DFT results

We ran MACE-MPA-0 (machine-learned potential) on L10 CoPt and found that its volume is 13.5 Å³/atom. As measured, it has a volume of 13.34 Å³/atom (diffraction).

We ran rev-vdW-DF2 on MoSe8Ta3 (space group Imm2) (+1% axial strain in the [100] direction) and found that its density of states within about 0.4 eV of the Fermi level is 0.616 states/eV per atom, its energy relative to the unstrained cell is 0.840 meV/atom and its uniaxial stress, positive in tension is 1.362 GPa.

We ran SOGGA11-X on C12H10P2Te2 (space group P1) (2 GPa) and found that its calculated smallest direct gap is 2.914 eV.

When Hf3TiS2Se6 (space group P3m1) is calculated with rev-vdW-DF2, the energy of formation is -1.37 eV/atom.

We ran PBEsol on FeGa4Sc2Sn2 (space group I4/mmm) (-0.75% equibiaxial strain in (001)) and found that its energy relative to the unstrained cell is 1.268 meV/atom and its mean in-plane stress, positive in tension is -1.379 GPa.

When Al7PAs6 (space group R3m) is calculated with PBEsol, the volume is 22.6 Å³/atom.

When Al3B4N7 (space group R3m) (+0.5% uniaxial strain along [11-20]) is calculated with PET-MAD-S 1.6 (machine-learned potential), the energy relative to the unstrained cell is 0.248 meV/atom and the uniaxial stress, positive in tension is 2.050 GPa.

When Ca2MnS3 (space group C2/m) (at 2 GPa) is calculated with PBEsol, the mean electron mass is 0.59 m_e.

When O6Pb2ScV (space group P4/mmm) is calculated with LDA (remark: doubtful: it includes the strain energy of another functional's geometry), the energy of formation is -2.34 eV/atom.

We ran optB88-vdW on BiO4Sn (space group I-4m2) and found that its volume is 16.6 Å³/atom.

When CsNa2TaSe4 (space group I-42m) is calculated with r2SCAN, the shear modulus (Hill average) is 7.56 GPa, the Young's modulus (Hill average) is 20.10 GPa, the elastic constant C11 is 39.32 GPa, the elastic constant C12 is 17.00 GPa and the elastic constant C13 is 11.45 GPa.

We ran BEEF-vdW on N2PbSiTi4 (space group P-6m2) (in the Ti4SnSiN2 lattice) and found that its calculated band gap is 0.00 eV.

We ran r2SCAN on In5Te6 (space group C2/m) ((010) in-plane biaxial strain of -4.5%, no out-of-plane cell relaxation) and found that its density of states within about 0.4 eV of the Fermi level is 0.261 states/eV per atom, its energy relative to the unstrained cell is 40.80 meV/atom and its mean in-plane stress, positive in tension is -5.342 GPa.

When Ir6Pt (space group C2/m) is calculated with MACE-MPA-0 (machine-learned potential), the volume is 14.5 Å³/atom.

When Al4Ru5Ti (space group P4/mmm) (10 GPa) is calculated with MS-PBEl, the volume is 13.0 Å³/atom.

When CsK2MnSe4 (space group I-42m) (ferromagnetic alignment) is calculated with PBEsol, the volume is 35.4 Å³/atom.